DFT results

## Ca₃VSe₄ (Pm3̄m)
DFT-r2SCAN results
VRH shear modulus G: 38.69 GPa
Hill-averaged Young's modulus: 94.42 GPa
highest spin magnetic moment among all atomic sites: 2.730 μ_B
Voigt-Reuss-Hill Poisson ratio ν_VRH: 0.220
polycrystalline longitudinal sound velocity: 5.099 km s⁻¹
polycrystalline shear wave velocity: 3.054 km s⁻¹

## Ge₃Si₁₁ (Imm2), +3% uniaxial strain parallel to [100]
Tersoff (force field) results
energy relative to the unstrained structure: 8.122 meV/atom
uniaxial normal stress (compression negative): 4.255 GPa

## CuMnSb (I-4m2), -3% uniaxial strain along [100]
DFT-PBEsol results
N(E) within ~0.4 eV of EF: 0.416 states/eV per atom
highest spin magnetic moment among all atomic sites: 3.815 μ_B
energy relative to the unstrained structure: 5.257 meV/atom
uniaxial normal stress (compression negative): -2.851 GPa
lab value: unstrained CuMnSb (cubic half-Heusler, F-43m): ordered moment = 3.9 μB (for Mn)

## LuCoMnSi2 (I-4m2)
SevenNet-0 (machine-learned potential) results
remark: without LO-TO splitting
ω_max(Γ): 374 cm⁻¹

## Sb₂Te₃ (R3̄m), -0.75% uniaxial strain parallel to [112̄0]
DFT (LDA) results
energy relative to the unstrained structure: 0.302 meV/atom
uniaxial normal stress (compression negative): -0.410 GPa

## PtIrGeSi (Pmn21), +2% uniaxial strain along [010]
LDA (VWN) results
N(E) within ~0.2 eV of EF: 0.184 states/eV per atom

## AlBN₂ (P4̄m2), (100) in-plane biaxial strain of -2%
DFT-PBE results
computed band-gap energy: 2.8 eV

## Sb2S3, sheet, +0.75% biaxial strain in its plane
optB88-vdW results
electron affinity (EA): 4.5 eV

## ordered Mg₀.₅Zn₀.₅O (R3̄m), (0001) in-plane biaxial strain of -1%
RPBE results
mean atomic volume: 10 Å³/atom

## GeSb₂Te₄ (R3m)
rVV10 results
mean atomic volume: 33 Å³/atom

## ordered Sn₀.₅Si₀.₅O₂ (F4̄3m)
DFT-r2SCAN results
remark: doubtful
hole effective mass mh* harmonically averaged over directions: 2.579 m₀

## VPtTe₄ (P2/m), +1.5% uniaxial strain parallel to [001]
DFT (LDA) results
magnetization M: 0.3 μB/atom

## rock-salt ScS
optB88-vdW results
N(E) within ~0.2 eV of EF: 0.543 states/eV per atom
avg. Fermi velocity vF: 7.108 10⁵ m/s
VRH shear modulus G: 57.66 GPa
Hill-averaged Young's modulus: 145.9 GPa
second-order elastic constant C11: 251.6 GPa
second-order elastic constant C12: 29.71 GPa

## LuRh₃C (Pm3̄m)
DFT-PBEsol results
computed band-gap energy: 0.0 eV

## Ag₂Ni₃SbO₈ (R3̄m)
DFT-PBEsol results
magnetization M: 0.2 μB/atom

## AlGa3N4 (Pm)
DFT-PBE results
mean atomic volume: 11 Å³/atom

## Pb₄C₃Ge (P4̄m2)
rSCAN results
N(E) within ~0.2 eV of EF: 0.187 states/eV per atom

## FeNiCl₄ (Cmmm)
DFT-PBE results
magnetization M: 0.4 μB/atom

## zinc-blende ZnO
DFT-PBE results
remark: doubtful
static dielectric constant ε0: 12
lab value: ZnO (wurtzite, P63mc): static permittivity = 8.5 (298 K)

## GeSi3O8 (C2), -2.25% biaxial strain in the (001) plane, other dimensions held
SevenNet-0+D3(BJ) (machine-learned potential) results
energy relative to the unstrained structure: 2.823 meV/atom
mean in-plane stress (negative in compression): -1.498 GPa

## Pb2ZrNbO6 (P4/mmm)
DFT-PBEsol results
mass per unit volume: 8.416 g cm⁻³
mean NN distance: 2.191 angstrom
lattice parameter a: 5.785 angstrom
c-axis length: 4.094 angstrom
average distance from the Zr site to its 6 nearest neighbors: 2.079 angstrom

## CsCl-type ScRu, under 12 GPa pressure
DFT-PBE results
remark: without LO-TO splitting
ω_max(Γ): 236 cm⁻¹

## Bi2STe2, sheet
DFT-PBE results
computed band-gap energy: 1.2 eV

## MgCu3Ni4O8 (R-3m)
PBE+U results
lattice parameter a: 5.983 angstrom
c-axis length: 14.70 angstrom